Computed values

[GGA-PBEsol] SrAl2TiO6 (I-42m): CBM effective mass = 1.32 m_0
[HSE03] Na2PdI6 (I4/mmm): computed minimum direct energy gap = 0.969 eV
[CHGNet 0.3.0 (machine-learned potential)] Al3PAs2 (Imm2), at 1.5 GPa: atomic volume = 22.0 Å^3/atom
[PET-OMat-S+D3(BJ) (machine-learned potential)] LiOH (P4/nmm), +1% biaxial strain parallel to (001): atomic volume = 8.5 Å^3/atom; vs experiment: unstrained LiOH (P4/nmm): volume 9.08 Å³/atom (diffraction)
[EAM (force field)] AgCu2Al2 (R3m): atomic volume = 15.0 Å^3/atom
[LDA] GaS, sheet, +4.8% biaxial strain in its plane: strain energy per atom = 39.55 meV atom⁻¹, average in-plane stress σ2D (+ tensile, − compressive) = 4.346 N/m
[SCAN] AlIn3Sb4 (Cm) (remark: doubtful: it includes the strain energy of another functional's geometry): formation energy per atom = -0.17 eV/atom
[GGA-PBEsol] ZnCd3S4 (P1): atomic volume = 23.3 Å^3/atom
[GGA-PBE] AlGaN2 (P3m1): atomic volume = 11.2 Å^3/atom
[PET-OMat-S (machine-learned potential)] BaPd2Bi2 (P4/mmm): elastic stiffness c44 = 17.42 GPa, isotropic Poisson ratio (VRH) = 0.353, longitudinal sound speed in the polycrystalline material = 2.750 km/s, polycrystalline shear wave velocity = 1.309 km/s, Debye temperature from elastic wave velocities = 144.4 K
[r²SCAN] MgCdSn2O4 (Pm): a-axis length = 5.083 Å, b lattice parameter = 3.531 Å, c = 7.647 Å, theoretical density = 5.459 g cm⁻³, average distance from each atom to its closest neighbor = 2.074 Å, conventional unit-cell parameter β = 103.8 deg
[r²SCAN] AlTaO4 (Cm), on the lattice of VTaO4 (remark: doubtful): CBM effective mass = 2.28 m_0